First-principles data

trigonal CoPdMn [No. 164] by MACE-MPA-0 (machine-learned potential) (remark: not the ground state) => elastic constant C44 58.67 GPa, Poisson's ratio (Hill average) 0.277, longitudinal speed of sound in a polycrystal 4.722 km/s, transverse speed of sound in a polycrystal 2.622 km/s, elastic Debye temperature 365.1 K
tetragonal BaTiO3 [P4mm], +1% biaxial strain in the (110) plane by DFT-PBEsol => lattice constant a 3.979 Å, lattice constant c 4.089 Å, density 5.983 g/cm³, mean distance to the nearest neighbour 2.093 Å, shortest distance from Ba to its first shell of neighbours 2.793 Å, longest distance from Ba to its first shell of neighbours 2.913 Å [observed: unstrained BaTiO3 (P4mm): density 6.02 g/cm³ (300 K); unstrained BaTiO3 (tetragonal, P4mm): a = 3.995, c = 4.034 Å (298 K)]
cubic Mo3Pd [No. 221], lattice fixed to that of Mo3Ni by MACE-MPA-0 (machine-learned potential) (remark: without LO-TO splitting) => highest zone-center phonon 256 cm-1
tetragonal Hf2GeSiO8 [No. 82] by DFT-PBE => hole mass (harmonic mean over directions) 1.512 m_e
hexagonal FePt2Ni [No. 187] by DFT-PBEsol => magnetic moment 1.0 μB/atom
monoclinic Ga2Al2P3As [No. 6], (100) biaxial strain, ε = +1.2% by PET-OMAD-S (machine-learned potential) => energy relative to the unstrained cell 3.149 meV/atom, mean in-plane stress, positive in tension 1.970 GPa
rhombohedral Mg2CdZn2O5 [No. 160] by DFT-PBE => lattice constant a 3.323 Å, lattice constant c 41.23 Å, density 4.698 g/cm³, mean distance to the nearest neighbour 2.007 Å
trigonal GaAlBAs3 [No. 156] by DFT (LDA) => formation energy -0.1 eV/atom
NaCl-type cesium bromide by PBE0 => computed band gap 6.2 eV [observed: CsBr (Pm-3m): band gap 7.3 eV]
rock salt lanthanum nitride [No. 225] by PBE+D4 => shear modulus (Hill average) 74.03 GPa, Young's modulus (Hill average) 186.0 GPa, elastic constant C11 224.8 GPa, elastic constant C12 78.50 GPa, elastic constant C44 74.61 GPa
orthorhombic PbHg4S5 [No. 44] by HSE06@PBE => computed smallest direct gap 1.448 eV
hexagonal GeC11 [No. 187] by DFT (LDA) => density of states within about 0.4 eV of the Fermi level 0.035 states/eV per atom